{"compound": "Cs3RbCa4As2Sb2", "space_group": "I4mm", "method": "vdW-DF2", "formation enthalpy [eV/atom]": -0.94}
{"compound": "BiCaNa", "space_group": "No. 216", "method": "HSE", "remark": "doubtful: it includes the strain energy of another functional's geometry", "formation enthalpy [eV/atom]": -0.76}
{"compound": "CCaSnY2", "space_group": "No. 123", "method": "GGA-PBEsol", "(ρλ)_ab [10⁻¹⁶ Ω m²]": 100.8, "c-axis resistivity–mean free path product [10⁻¹⁶ Ω m²]": 87.31, "polycrystalline Poisson's ratio ν (Hill average)": 0.173, "polycrystalline longitudinal elastic wave velocity vl [km s⁻¹]": 5.637, "transverse wave speed cT in a polycrystalline solid [km s⁻¹]": 3.546, "ΘD (elastic) [K]": 408.5}
{"compound": "NiTa", "space_group": "No. 11", "method": "HSE", "minimum optical phonon frequency ω_min at the Γ point (imaginary modes negative) [1/cm]": 63.31}
{"compound": "LaTi2Ga2", "space_group": "I4/mmm", "method": "PBEsol+SOC", "DOS near EF (about ±0.2 eV) [states/eV per atom]": 1.085, "largest atomic spin magnetic moment [Bohr magnetons]": 0.633, "largest absolute orbital contribution to an atom's magnetic moment [Bohr magnetons]": 0.015}
{"compound": "C6NbVW4", "space_group": "No. 187", "method": "AM05", "DOS near EF (about ±0.4 eV) [states/eV per atom]": 0.423}
{"compound": "AlMo2N4Ti", "space_group": "No. 156", "method": "AM05", "DOS near EF (about ±0.2 eV) [states/eV per atom]": 0.419}
{"compound": "AgAl9NbW", "space_group": "No. 42", "method": "HSE", "DOS near EF (about ±0.4 eV) [states/eV per atom]": 0.247}
{"compound": "OsTi2", "space_group": "No. 164", "method": "HSE", "net magnetic moment μ [Bohr magnetons per atom]": 0.45}
{"compound": "HfWS2Te2", "space_group": "P-6m2", "method": "r2SCAN+rVV10", "crystal density [g cm⁻³]": 7.927, "average nearest-neighbor distance [Å]": 2.643, "lattice parameter along the a axis [Å]": 3.528, "avg. NN distance at the Hf site (6 neighbors) [Å]": 2.563}
{"compound": "iron tetrafluoride (FeF4)", "space_group": "No. 65", "system": "uniaxially strained by -0.75% along [100]", "method": "LC-ωPBE", "remark": "not the ground state", "largest atomic spin magnetic moment [Bohr magnetons]": 3.246}
{"compound": "Ba2ZnO3", "space_group": "Pnma", "method": "GGA-PBEsol", "bulk modulus B [GPa]": 77}
{"compound": "La2SbSe", "space_group": "No. 166", "method": "r²SCAN", "formation enthalpy [eV/atom]": -1.90}
{"compound": "A15 trivanadium silicide", "method": "AM05", "DOS near EF (about ±0.2 eV) [states/eV per atom]": 1.554}
{"compound": "Ba2N4TiZr", "space_group": "No. 82", "system": "with the lattice vectors of Ba2HfZrN4", "method": "GGA-PBEsol", "minimum optical phonon frequency ω_min at the Γ point (imaginary modes negative) [1/cm]": 81.16, "average ε∞": 7.276, "zero-frequency electronic refractive index (directional average)": 2.697, "birefringence n∥ − n⊥ relative to the optic axis": -0.127}
{"compound": "BaSrZnAsSb", "space_group": "Pm", "method": "HLE17", "remark": "doubtful", "me* [m₀]": 0.29}
{"compound": "Co3NiSnY", "space_group": "No. 10", "method": "GGA-PBEsol", "net magnetic moment μ [Bohr magnetons per atom]": 0.44}
{"compound": "BeMg2S3", "space_group": "No. 9", "method": "GGA-PBEsol", "minimum optical phonon frequency ω_min at the Γ point (imaginary modes negative) [1/cm]": 92.09, "average ε∞": 4.599, "zero-frequency electronic refractive index (directional average)": 2.145}
{"compound": "AlPtSn", "space_group": "No. 216", "method": "r²SCAN", "lattice parameter along the a axis [Å]": 6.167, "crystal density [g cm⁻³]": 9.652, "average nearest-neighbor distance [Å]": 2.670}
{"compound": "B4HfLu", "space_group": "No. 47", "system": "with the lattice vectors of HfZrB4", "method": "LDA", "DOS near EF (about ±0.2 eV) [states/eV per atom]": 0.186}
{"compound": "GeSi2", "space_group": "No. 141", "method": "r²SCAN", "V/N [Å3/atom]": 20.9}
{"compound": "Hf2P2Se", "space_group": "No. 164", "method": "AM05", "V/N [Å3/atom]": 19.6}
{"compound": "rock-salt rubidium hydride", "space_group": "No. 225", "method": "PET-OMAD-S (machine-learned potential)", "polycrystalline Poisson's ratio ν (Hill average)": 0.253, "polycrystalline longitudinal elastic wave velocity vl [km s⁻¹]": 3.154, "transverse wave speed cT in a polycrystalline solid [km s⁻¹]": 1.815, "ΘD (elastic) [K]": 202.2}
{"compound": "Cu6MoS4Se4Sn", "space_group": "No. 44", "method": "r2SCAN50", "V/N [Å3/atom]": 21.4}
{"compound": "Heusler Ru2SnZr", "system": "+0.5% isotropic strain within the (001) plane", "method": "GGA-PBEsol", "remark": "without LO-TO splitting", "highest Γ-point phonon frequency [1/cm]": 213}
{"compound": "Ga2In2SSe3", "space_group": "No. 6", "method": "HLE16", "harmonic average of the effective mass of holes over crystal directions [m₀]": 1.001}
{"compound": "NiPRh", "space_group": "No. 216", "system": "with the lattice vectors of CuNiP", "method": "r²SCAN", "average nearest-neighbor distance [Å]": 2.302, "avg. NN distance at the Rh site (4 neighbors) [Å]": 2.302}
{"compound": "BaCdSe4Sn2", "space_group": "No. 12", "method": "r²SCAN", "V/N [Å3/atom]": 29.2}
{"compound": "LaNi4Y3", "space_group": "No. 8", "method": "MACE-MPA-0 (machine-learned potential)", "V/N [Å3/atom]": 20.9}
{"compound": "HfScCoNi", "space_group": "Amm2", "method": "r2SCAN+rVV10", "V/N [Å3/atom]": 15.6}
{"compound": "ordered Mg0.5Zn0.5O", "space_group": "No. 129", "system": "at 8 GPa", "expt.": "Mg0.5Zn0.5O (alloy, P63mc): band gap = 4.5 eV (film)", "method": "r2SCAN0", "calculated Eg (direct) [eV]": 6.365}
{"compound": "YCu2GeSi", "space_group": "I4mm", "method": "r²SCAN", "remark": "without LO-TO splitting", "highest Γ-point phonon frequency [1/cm]": 378}